DFT results

DFT-LDA predicts that Mg2PtZn (P63/mmc) has a volume of 17.0 Å³ per atom.

MS2 gives BeLiP (P$\bar{6}$m2) a volume of 12.5 Å³ per atom. Measurements on BeLiP (P4/nmm) find a volume of 13.15 Å³/atom (diffraction).